DFT results

formula	symmetry	system	theory	average volume per atom [Å³ per atom]	experiment
PdPt2Sb2	R-3m	-1% uniaxial strain along [1-100]	PET-OMat-S (machine-learned potential)	20.4	-
ordered Mg₀.₅Zn₀.₅O	P4/mmm	+1.5% axial strain in the [110] direction	BEEF-vdW	10.1	-
ordered Ga₀.₇₅Al₀.₂₅N	I4̄2m	-	DFT (r2SCAN)	11.2	-
Ca4GeS5	I4	-	PET-MAD-S 1.6 (machine-learned potential)	23.0	-
CdI2-type SiS₂	-	-	PBEsol+D3	17.5	SiS2 (I-42d): volume = 21.34 Å³/atom (diffraction)
ordered Cs₀.₅Rb₁.₅Te	P4̄m2	-	r2SCAN-L	53.1	-
Re₄CoNiSn₆	Immm	-	DFT (PBEsol)	19.0	-
zinc-blende Sn₀.₅Ge₀.₅	-	(001) in-plane biaxial strain of +4.5%	hybrid DFT (HSE06)	30.2	-
TiTaNbAl₅	P4/mmm	-	hybrid DFT (HSE06)	16.1	-
ordered Mg₀.₂Hg₀.₈Se₀.₆Te₀.₄	R3m	-	hybrid DFT (HSE06)	31.2	-
Pb₂HfNbO₆	R3m	-	r2SCAN+rVV10	13.7	-
Rb2Se	Fdd2	-	PET-OMat-S (machine-learned potential)	43.1	Rb2Se (Fm-3m): volume = 42.97 Å³/atom (diffraction)
Hg₃SSe₂	P3m1	2 GPa	DFT (r2SCAN)	27.4	-
NbV₅	Cmmm	-	hybrid DFT (HSE06)	13.9	-
Mg₂Co₃Ga	R3̄m	(0001) in-plane biaxial strain of +2%	DFT (r2SCAN)	14.4	-
B₄PAsSb₂	Pmm2	6 GPa	PET-MAD-S 1.6 (machine-learned potential)	14.6	-